DFT results

Fe2Co3MnNi2 [Pmmm, #47] by DFT-r2SCAN (remark: doubtful: it includes the strain energy of another functional's geometry) => formation energy -0.06 eV atom⁻¹
B2 CsH by DFT-PBEsol => mean atomic volume 25.7 Å³ per atom [experiment: CsH (Fm-3m): volume = 32.40 Å³/atom (diffraction)]
Li2TaNbO6 [R-3, #148], -1.5% biaxial strain in the (0001) plane by MACE-MPA-0 (machine-learned potential) => mean atomic volume 10.8 Å³ per atom
Ga4P2AsSb [R3m, #160] by MACE-MPA-0 (machine-learned potential) => Voigt–Reuss–Hill shear modulus 32.89 GPa, Hill-averaged Young's modulus 84.12 GPa, C11 108.5 GPa, C12 39.69 GPa, C13 37.32 GPa, C33 125.5 GPa
delta′-Ti2N, -3% biaxial strain in the (001) plane by GFN1-xTB (tight binding) => mean atomic volume 12.0 Å³ per atom [experiment: unstrained Ti2N (I41/amd): volume = 12.58 Å³/atom (diffraction)]
NbW3 [Cmmm, #65], +3% biaxial strain in the (001) plane, other dimensions held by PW91 => N(E) within ~0.2 eV of E_F 0.436 states/eV per atom, strain energy per atom 54.16 meV atom⁻¹, mean in-plane normal stress in the tension-positive convention 16.05 GPa
Zn2HfPbO6 [R3, #146] by DFT-PBE (remark: doubtful) => hole effective mass (harmonic mean over directions) 3.260 m_0
ordered Si0.5Ge0.5 [R-3m, #166] by PET-OMAD-S (machine-learned potential) => Voigt–Reuss–Hill shear modulus 44.63 GPa, Hill-averaged Young's modulus 112.0 GPa, C11 143.8 GPa, C12 46.87 GPa, C13 38.77 GPa, C33 150.4 GPa
InGaAsSb [R3m, #160], at 2 GPa by PET-OMat-S (machine-learned potential) => wavenumber of the lowest-lying optical phonon at the Brillouin zone centre (negative if imaginary) 36.60 cm^-1
WMn [R-3m, #166] by DFT-PBEsol (remark: not the ground state) => formation energy 0.38 eV atom⁻¹
Sr2Co2Ge [Fdd2, #43] by DFT-PBE => unit-cell parameter a 9.678 Å, lattice parameter b 15.29 Å, unit-cell edge length c 5.953 Å
Co2NiIn [I4/mmm, #139], +1.2% biaxial strain in the (001) plane by DFT-PBE => strain perpendicular to the (001) plane -1.753 %
GaAlBAs3 [P3m1, #156], +0.8% biaxial strain in the (0001) plane by DFT-PBE => wavenumber of the lowest-lying optical phonon at the Brillouin zone centre (negative if imaginary) 60.61 cm^-1
FeCoNi [I4mm, #107] by EAM (force field) (remark: without LO-TO splitting) => ω_max(Γ) 263 cm^-1
Au4GeSiSb4 [Amm2] by MACE-MPA-0 (machine-learned potential) => formation energy 0.11 eV atom⁻¹
Sr2HfTiO6 [I4/m, #87], +1.2% biaxial strain in the (001) plane by DFT-PBEsol => unit-cell parameter a 5.668 Å, unit-cell edge length c 7.986 Å, crystal density 6.442 g/cm^3, average nearest-neighbour interatomic distance 2.105 Å, shortest Ti–neighbor distance in the first coordination shell 1.945 Å, distance from Ti to its farthest first-shell neighbor 1.980 Å
cubic GeTe [Fm-3m, #225] by DFT-HSE06 => computed smallest valence-to-conduction band gap at the same k-point 0.347 eV
ordered Ti0.5Zr0.5S2 [P3m1, #156] by PBE+D3(BJ) (remark: doubtful: the gap is so narrow that the bands may be inverted) => m_e* 0.98 m_0
Pt5InP [P4/mmm], -0.5% biaxial strain in the (110) plane by DFT-PBE => mean atomic volume 16.0 Å³ per atom
Ba3ZrSn2O9 [Cmmm] by DFT-PBE => computed smallest valence-to-conduction band gap at the same k-point 2.098 eV
AlNbO4 [Pnc2, #30] by DFT-PBEsol => distance from Al to its farthest first-shell neighbor 2.002 Å
Mo4S3Se4Te [Cm], +1.6% uniaxial strain along [010] by r2SCAN+D3(BJ) => computed smallest valence-to-conduction band gap at the same k-point 1.066 eV
MnI2 [P-3m1], at 2 GPa by DFT-HSE06 (remark: not the ground state) => maximum local spin moment 4.506 Bohr magnetons [experiment: MnI2 (hexagonal, P-3m1) at ambient pressure: ordered moment = 4.6 μB (for Mn, neutron diffraction)]
PbSiF6 [R-3, #148], -1% biaxial strain in the (10-10) plane by DFT-PBEsol => computed energy band gap 5.50 eV
B4As3Sb [Cm, #8], -3% biaxial strain in the (001) plane by DFT (LDA) => mean atomic volume 13.7 Å³ per atom
AuFeV2O7 [C2], +1.5% biaxial strain in the (001) plane by DFT-PBE => distance from V to its farthest first-shell neighbor 1.807 Å, strain perpendicular to the (001) plane -1.169 %
Ag3Cu3Sn2 [Pmm2, #25] by MACE-MPA-0 (machine-learned potential) (remark: without LO-TO splitting) => ω_max(Γ) 165 cm^-1
PbBr2 [Pnma, #62], -2% uniaxial strain along [100] by HSE06@PBE => computed smallest valence-to-conduction band gap at the same k-point 3.339 eV
Fe2CoNiB2 [Cm, #8] by WC (remark: doubtful: it includes the strain energy of another functional's geometry) => formation energy -0.34 eV atom⁻¹
Mo [Im-3m, #229] by DFT (LDA) => mean atomic volume 15.1 Å³ per atom [experiment: volume = 15.58 Å³/atom (diffraction)]
Sn3N4 [I-43d, #220] by MACE-MPA-0 (machine-learned potential) (remark: without LO-TO splitting) => ω_max(Γ) 655 cm^-1
ordered Sn0.3Ge0.4Si0.3 [Cm, #8], -3% biaxial strain in the (001) plane by GFN1-xTB (tight binding) => strain energy per atom 14.45 meV atom⁻¹, mean in-plane normal stress in the tension-positive convention -2.779 GPa